Calculated properties

## monoclinic Hg3Zn7Cl20 in C2, No. 5
r2SCAN+rVV10 results
volume: 25.3 Å³/atom

## Rb2Pd3S4 in Fmmm
r2SCAN+rVV10 with independent particles and HSE06's gap results
electronic permittivity by independent particles: 6.44
spread of the onset of absorption between polarisations: 0.47 eV
limiting solar efficiency of a film 500 nm thick: 15.1 %
absorption coefficient at 589 nm: 0.00 per μm

## cubic Ba2AuSb in Fm-3m, No. 225
hybrid DFT (HSE06) results
net magnetic moment: 0.00 μB/atom

## Nd3Gd(BO3)4 in Pm
DFT (r2SCAN) results
remark: 4f moments left out; the magnetic order is undecided
net magnetic moment: 0.35 μB/atom

## CsCuMoSe4 in I-4
DFT (r2SCAN) results
electronic permittivity by r2SCAN: 6.49

## SnGeI4 in P2/c
HSE06+D3 results
net magnetic moment: 0.00 μB/atom

## tetragonal MgPdAg in P4mm, No. 99
DFT (r2SCAN) results
volume: 16.4 Å³/atom

## Ba3Mn2Cd4Sb6 in P-3m1
r2SCAN+rVV10 results
formation energy: -0.68 eV/atom

## monoclinic GeSeS in Cc, No. 9
hybrid DFT (HSE06) results
calculated least direct gap: 3.25 eV
density: 3.81 g/cm³
experimental value: GeSeS (α): density 4 g/cm³

## orthorhombic SiTe in Cmc2_1, No. 36
an independent-particle absorption spectrum (r2SCAN+rVV10, shifted to HSE06's gap) results
birefringence at 589 nm: 1.261
refractive index at 589 nm: 3.26
calculated height of the onset of absorption above the band gap: 0.45 eV

## orthorhombic VSi in Cmcm, No. 63
DFT (r2SCAN) results
density: 5.04 g/cm³
energy above competing phases: 132 meV/atom
cohesive energy: 5.09 eV/atom
states at Fermi level: 0.74 per eV per atom

## orthorhombic RaCO3 in Pmmn, No. 59
DFT (r2SCAN) results
net magnetic moment: 0.00 μB/atom

## orthorhombic Cu2GeSe3
r2SCAN+rVV10 results
volume: 21.3 Å³/atom
experimental value: Cu2GeSe3 (Cc): volume 21.48 Å³/atom (293 K, diffraction)

## monoclinic K3NaV2O7 in C2/m, No. 12
r2SCAN+rVV10 results
net magnetic moment: 0.00 μB/atom

## orthorhombic LaAu3In3Sn in Pmm2, No. 25
DFT (r2SCAN) results
density: 10.31 g/cm³
cohesive energy: 3.60 eV/atom
states at Fermi level: 0.383 per eV per atom

## tetragonal ZrNbAs in I4/mmm, No. 139
PBEsol with the coupling to phonons results
Sommerfeld coefficient γ: 5.43 mJ/(mol K²)